Computed values

crystal; symmetry; system; method; remark; result; measured
KNa2Zn3Sb3; P-62m; -; HSEsol; -; theoretical bandgap 0.88 eV; -
TaFeAs; Pnma; nonmagnetic calculation; r²SCAN; -; "modulus of rigidity 114 GPa; Young modulus 295 GPa"; -
Fe2SbTe3; Pm; -; r²SCAN; -; magnetic moment 0.00 μB per atom; -
AlB4O6N; F-43m; -; HSE06; -; theoretical minimum direct band gap 8.90 eV; -
KLiMn2O5; P1; -; GGA-PBEsol; -; "highest magnetic moment on any atom 2.32 μ_B; Js 0.00 T; magnetic energy difference ΔE = E_other − EFM (lowest-energy other order) -21 meV per magnetic atom"; -
NaCl-type LaAs; -; -; r²SCAN; -; "crystal density 5.96 g/cm^3; E_coh per atom 5.24 eV atom⁻¹"; cohesive energy = 1039 kJ/mol (heats of formation)
Bi2CuO4Br; C2/m; -; r2SCAN+rVV10; -; "crystal density 7.90 g/cm^3; E_hull (compound itself excluded from the hull) 49 meV atom⁻¹; E_coh per atom 3.85 eV atom⁻¹"; -
Gd4ThCN4; I4/mmm; -; r²SCAN; -; "crystal density 9.55 g/cm^3; E_hull (compound itself excluded from the hull) 29 meV atom⁻¹; E_coh per atom 6.36 eV atom⁻¹; DOS at EF 0.14 per eV per atom"; -
Sr2PI; R-3m; -; a fit to the RPA's screening (on r2SCAN's bands); -; screening wave vector 1.17 Å⁻¹; -
Y2TlN; P63/mmc; -; r²SCAN; -; formation enthalpy -1.16 eV atom⁻¹; -
TiVC2; R-3m; -; the RPA on formation and cohesion (on PBEsol's orbitals); -; RPA cohesive energy 6.55 eV atom⁻¹; -
Er2AuCl7; C2; -; HSE06; 4f levels left out; theoretical bandgap 4.83 eV; -
LaThAl2; P21/m; -; r²SCAN; -; formation enthalpy -0.37 eV atom⁻¹; -
K2B2S3O13; P1; -; HSE06; -; theoretical bandgap 7.51 eV; -
Pd2TeO6; P312; -; HSE06; -; volume per atom 11.8 Å³/atom; -
NiAlCrO4; P2/c; -; r2SCAN+U; -; "crystal density 4.92 g/cm^3; E_hull (compound itself excluded from the hull) 0 meV atom⁻¹"; -
BiSbBr2; C2/m; -; HSEsol; -; theoretical bandgap 1.05 eV; -
Ba3SbI3; Pm-3m; -; DD-r2SCANH with spin-orbit coupling; -; theoretical bandgap 1.76 eV; -
ThFeB; I41md; -; r²SCAN; -; formation enthalpy -0.07 eV atom⁻¹; -
NaB2F7; Pc; -; r²SCAN; -; formation enthalpy -3.10 eV atom⁻¹; -
Ho2OsIn6; Fm-3m; -; a learned potential, on a structure that the potential relaxed and DFT didn't; -; "MLIP-relaxed volume (no DFT relaxation) 23.23 Å³/atom; MLIP formation energy (MLIP-relaxed structure, no DFT relaxation) -0.211 eV atom⁻¹; energy relative to competing phases from a machine-learning potential, on a geometry optimized with the potential but not with DFT 230 meV atom⁻¹"; -
FeSbF6; R-3; -; r2SCAN+U; -; "highest magnetic moment on any atom 4.08 μ_B; Js 0.00 T; magnetic energy difference ΔE = E_other − EFM (lowest-energy other order) -14.8 meV per magnetic atom"; -
Li2LaPd2; I4/mmm; -; GGA-PBEsol; -; constant-volume pressure rise per kelvin at room temperature from DFT-PBEsol 2.65 MPa/K; -
Ta2O3I4; I41; -; r²SCAN; -; "crystal density 5.43 g/cm^3; E_hull (compound itself excluded from the hull) 42 meV atom⁻¹; E_coh per atom 4.98 eV atom⁻¹"; -
Ga2HfS4; P3m1; -; r2SCAN+rVV10; -; formation enthalpy -1.21 eV atom⁻¹; -
Cs2SbS2; C2/m; -; r2SCAN+rVV10; -; formation enthalpy -1.06 eV atom⁻¹; -
RbCoO2; P212121; -; r2SCAN+U; -; magnetic moment 0.00 μB per atom; -
Sn2P2S6; C2/m; -; r2SCAN+rVV10; -; volume per atom 25.0 Å³/atom; Sn2P2S6 (P21/c): volume = 22.66 Å³/atom (diffraction)
KTlI2; Cm; -; r²SCAN; -; formation enthalpy -1.20 eV atom⁻¹; -
AcRhGe3; I4mm; -; r²SCAN; -; volume per atom 20.7 Å³/atom; -
NaCuO2; R-3m; -; r²SCAN; -; "highest magnetic moment on any atom 1.00 μ_B; Js 0.00 T; magnetic energy difference ΔE = E_other − EFM (lowest-energy other order) -2 meV per magnetic atom"; -
Ga(OH)F2; Ima2; -; r2SCAN+rVV10; -; theoretical minimum direct band gap 5.07 eV; -